First-principles data

| Crystal | Symmetry | Case | measured | Functional | Average volume per atom [Å³/atom] |
|---|---|---|---|---|---|
| Cs3RbK2Bi2 | P3m1 | - | - | r2SCAN meta-GGA | 52.6 |
| ordered Cs$_{1.5}$Rb$_{0.25}$K$_{0.25}$CuP | Cm | - | - | PET-OMAD-S (machine-learned potential) | 30.3 |
| W$_{3}$Se$_{2}$Te$_{4}$ | P3m1 | +1.6% uniaxial strain along [1-100] | - | rev-vdW-DF2 | 24.8 |
| α-WC | - | -3% uniaxial strain along [11-20] | unstrained WC (P-6m2): volume 10.32 Å³/atom (diffraction) | SOGGA | 10.1 |